DFT results

tungsten trioxide (space group P4/nmm, #129)
functional: RPBE
volume per atom: 14.7 Å³/atom
measured: volume 13.83 Å³/atom (diffraction)

niobium tetratelluride (space group P4/mcc, #124)
functional: DFT-PBEsol
volume per atom: 28.3 Å³/atom
measured: volume 28.88 Å³/atom (diffraction)

Ge5 Pb2 Si3 (space group C2, #5)
functional: DFT-PBEsol
volume per atom: 24.7 Å³/atom

wurtzite zinc telluride
functional: DFT-PBEsol
volume per atom: 28.0 Å³/atom
measured: volume 27.59 Å³/atom (diffraction)

titanium dioxide (space group P4₂/nmc, #137)
functional: DFT-PBE
volume per atom: 10.2 Å³/atom
measured: TiO2 (P42/mnm): volume 10.40 Å³/atom (diffraction)

GeScSbSe2Te2 (space group F222)
functional: DFT-PBE
volume per atom: 28.5 Å³/atom

Ag2 As2 Br1 P1 (space group Pmn2₁, #31)
functional: DFT-PBE
volume per atom: 25.9 Å³/atom

LiNiOS (space group R3m)
functional: DFT-PBE
volume per atom: 11.6 Å³/atom

Co1 Cu1 Ir1 Ni1 (space group Pmm2, #25)
functional: DFT-PBE
volume per atom: 12.2 Å³/atom

C1 Hf4 N3 (space group Pm-3m, #221)
functional: SCAN
volume per atom: 11.6 Å³/atom

As4 In8 N1 P3 (space group R3m, #160)
functional: DFT-PBEsol
volume per atom: 25.3 Å³/atom

KNaLa2Sn4O12 (space group Pmm2)
functional: SevenNet-l3i5 (machine-learned potential)
volume per atom: 13.6 Å³/atom

manganese phosphorus triselenide (space group R-3, #148)
functional: DFT (LDA)
remark: not the ground state
volume per atom: 21.2 Å³/atom

Al2 As3 In3 P2 (space group Cm, #8)
functional: DFT-r2SCAN
volume per atom: 25.0 Å³/atom

Al1 N2 Sc1 (space group P4/mmm, #123)
functional: DFT-r2SCAN
volume per atom: 10.1 Å³/atom

Ni3 Sb2 Sn2 (space group C2/m, #12)
functional: MACE-MPA-0 (machine-learned potential)
volume per atom: 18.5 Å³/atom